First-principles data

crystal, symmetry, experiment, theory, atomic volume [A^3/atom]
ordered Sn₀.₅Si₀.₁₂₅Ge₀.₃₇₅O₂, Pmm2, -, rigid-ion Morse (force field), 10.6
K2HgO2, I4/mmm, volume 21.42 Å³/atom (diffraction), SevenNet-l3i5 (machine-learned potential), 22.6
MgAg3, I4/mmm, MgAg3 (Pm-3m): volume 17.34 Å³/atom (diffraction), PBEsol, 16.9
Cu2MnSn, Cmcm, Cu2MnSn (Fm-3m): volume 14.72 Å³/atom (diffraction), PBEsol, 14.2
ordered In₀.₅Ga₀.₂₅Sc₀.₂₅N, I4̄, -, PBE, 14.5
rutile MoO2, P42/mnm, volume 11.02 Å³/atom (diffraction), PBEsol, 11.2
WSnTe₃Se, C2/m, -, PBEsol, 30.1
MnCoSb₄, P2/m, -, PBE, 21.3
YScN₂, P4/mmm, -, PBE, 13.2
lead(II) selenide, I4/mmm, "PbSe (Fm-3m): volume 28.45 Å³/atom (120 K, diffraction)", rev-vdW-DF2, 29.3
GeSb₂Se₂Te₂, R3̄m, -, PBEsol, 26.3
CsSnI₂Cl, P4/mmm, -, PET-OMAD-S (machine-learned potential), 41.4